DFT results

1. Hf2Si4CGe5 [P3m1]: PET-OMat-S (machine-learned potential) formation energy 0.31 eV atom⁻¹
2. CuGaOS [P3m1]: PBEsol formation energy -0.75 eV atom⁻¹
3. PtSe2TaTe2 [P2/m]: r2SCAN+rVV10 (remark: doubtful: it includes the strain energy of another functional's geometry) formation energy -0.41 eV atom⁻¹
4. Al2BaO6Sn [R32]: PBEsol formation energy -2.44 eV atom⁻¹
5. CoMnNi3Pt3 [P-4m2]: r²SCAN (remark: doubtful: it includes the strain energy of another functional's geometry) formation energy -0.27 eV atom⁻¹
6. In3P2As [P3m1]: PBEsol formation energy -0.20 eV atom⁻¹
7. C3NV4 [Pm-3m]: PBEsol formation energy -0.70 eV atom⁻¹
8. CrN3Ta2 [Immm]: WC (remark: doubtful: it includes the strain energy of another functional's geometry) formation energy -0.90 eV atom⁻¹
9. AlInP2 [Cm]: r2SCAN+rVV10 formation energy -0.53 eV atom⁻¹
10. PdS4W [Imma]: PBEsol formation energy -0.35 eV atom⁻¹
11. clausthalite (lead monoselenide): rev-vdW-DF2 formation energy -0.57 eV atom⁻¹ [experiment: formation enthalpy -102.9 kJ/mol, or -0.5332 eV/atom (298 K)]
12. Cr3Mo4N8Ti [P3m1]: r²SCAN formation energy -0.64 eV atom⁻¹
13. Cr6GdSn6 [Cmmm]: PBE+U formation energy 0.06 eV atom⁻¹
14. CdHg5S6 [P1]: PBEsol formation energy -0.22 eV atom⁻¹
15. GeNi4Si [P-6m2]: PBE formation energy -0.38 eV atom⁻¹
16. platinum monosilicide [F-43m]: PBE (remark: doubtful: it includes the strain energy of another functional's geometry) formation energy -0.36 eV atom⁻¹ [experiment: PtSi (Pnma): formation enthalpy -120 kJ/mol (298.15 K)]